DFT results

| Compound | Space group | Case | Functional | Remark | Result | lab value |
|---|---|---|---|---|---|---|
| NiCoPd2Ge2 | No. 115 | - | r2SCAN | - | a-axis length 3.599 Å; c 6.233 Å; mass per unit volume 9.786 g cm⁻³; mean nearest-neighbor separation 2.380 Å | - |
| Ba6Sr5CaMg4 | C2/m | +2% biaxial strain in the (010) plane | r2SCAN | - | a-axis length 8.666 Å; b-axis lattice constant 21.48 Å; c 8.666 Å; mass per unit volume 2.881 g cm⁻³; mean nearest-neighbor separation 3.838 Å; shortest bond length from Mg to its first coordination sphere 3.653 Å | - |
| MnP-type PdSi | No. 62 | under 3 GPa | r2SCAN | - | a-axis length 5.544 Å; b-axis lattice constant 3.438 Å; c 6.102 Å; mass per unit volume 7.682 g cm⁻³; mean nearest-neighbor separation 2.429 Å; shortest distance between palladium and a neighbouring atom 2.429 Å | PdSi (Pnma): a = 5.65, b = 3.4, c = 6.15 Å (powder, X-ray diffraction, on the paper's own axes); PdSi (Pnma) at ambient pressure: density 7.69 g/cm³ |
| OsLiI6 | No. 166 | under 1 GPa | r2SCAN | - | a-axis length 7.524 Å; c 20.51 Å; mass per unit volume 4.748 g cm⁻³; mean nearest-neighbor separation 2.857 Å; d_avg (I site to first-shell neighbours) 2.666 Å | - |
| C15 Co2Nb | No. 227 | - | r2SCAN | - | a-axis length 6.674 Å; mass per unit volume 9.418 g cm⁻³; mean nearest-neighbor separation 2.495 Å | a = 6.755 Å (MgCu2 type) |
| V4N | No. 221 | - | r2SCAN | - | a-axis length 3.909 Å; mass per unit volume 6.055 g cm⁻³; mean nearest-neighbor separation 2.116 Å; shortest bond length from V to its first coordination sphere 1.954 Å; maximum distance from V to its first-shell neighbors 2.764 Å | - |
| Mn4CsO5F | No. 115 | - | PBE+U | - | a-axis length 4.122 Å; c 8.743 Å | - |
| BaLi2SiO4 | No. 121 | - | r2SCAN | - | a-axis length 5.295 Å; c 7.029 Å; mass per unit volume 4.099 g cm⁻³; mean nearest-neighbor separation 1.881 Å; shortest bond length from Li to its first coordination sphere 2.100 Å; maximum distance from Li to its first-shell neighbors 2.100 Å | - |
| Al3Pd4La2Si | No. 115 | - | r2SCAN | - | a-axis length 4.384 Å; c 10.08 Å; mass per unit volume 6.965 g cm⁻³; mean nearest-neighbor separation 2.676 Å; shortest bond length from Pd to its first coordination sphere 2.518 Å; maximum distance from Pd to its first-shell neighbors 2.556 Å | - |
| C12H12Br4CuN2 | No. 2 | (100) biaxial strain, ε = +0.8% | r2SCAN+D3(BJ) | - | a-axis length 6.725 Å; b-axis lattice constant 7.554 Å; c 8.491 Å; mass per unit volume 2.502 g cm⁻³; mean nearest-neighbor separation 1.314 Å; shortest bond length from Cu to its first coordination sphere 2.416 Å | C12H12Br4CuN2 (P-1): a = 6.244, b = 7.459, c = 9.59 Å (single crystal, 120 K, single-crystal X-ray diffraction, on the paper's own axes) |
| Ni5Co4Cu3 | No. 25 | - | r2SCAN | - | a-axis length 3.442 Å; b-axis lattice constant 3.569 Å; c 10.68 Å; mass per unit volume 9.107 g cm⁻³; mean nearest-neighbor separation 2.462 Å; shortest bond length from Co to its first coordination sphere 2.437 Å | - |
| Mn5Co6Ge | Immm | +2% uniaxial strain along [001] | PBEsol | - | a-axis length 3.975 Å; b-axis lattice constant 5.585 Å; c 12.19 Å; mass per unit volume 8.599 g cm⁻³; mean nearest-neighbor separation 2.427 Å; shortest bond length from Co to its first coordination sphere 2.422 Å | - |
| MnTa5 | No. 65 | (001) biaxial strain, ε = -3% | r2SCAN | - | a-axis length 4.481 Å; b-axis lattice constant 13.20 Å; c 3.320 Å; mass per unit volume 16.23 g cm⁻³; mean nearest-neighbor separation 2.710 Å; shortest bond length from Ta to its first coordination sphere 2.637 Å | - |
| Mn2CaSb2 | No. 164 | (0001) biaxial strain, ε = +1% | PBEsol | not the ground state | a-axis length 4.216 Å; c 7.518 Å; mass per unit volume 5.646 g cm⁻³; mean nearest-neighbor separation 2.698 Å; shortest bond length from Ca to its first coordination sphere 3.139 Å; maximum distance from Ca to its first-shell neighbors 3.139 Å | unstrained Mn2CaSb2 (P-3m1): a = 4.536, c = 7.493 Å (single crystal, single-crystal XRD) |
| Ag3CuBa2O4 | No. 12 | (001) biaxial strain, ε = +2.4% | r2SCAN | - | a-axis length 12.20 Å; b-axis lattice constant 6.070 Å; c 5.705 Å; mass per unit volume 6.530 g cm⁻³; mean nearest-neighbor separation 2.111 Å; shortest bond length from Ba to its first coordination sphere 2.588 Å | - |
| Ti6CoCu | I4/mmm | - | r2SCAN | - | a-axis length 4.208 Å; c 13.77 Å; mass per unit volume 5.579 g cm⁻³; mean nearest-neighbor separation 2.664 Å | - |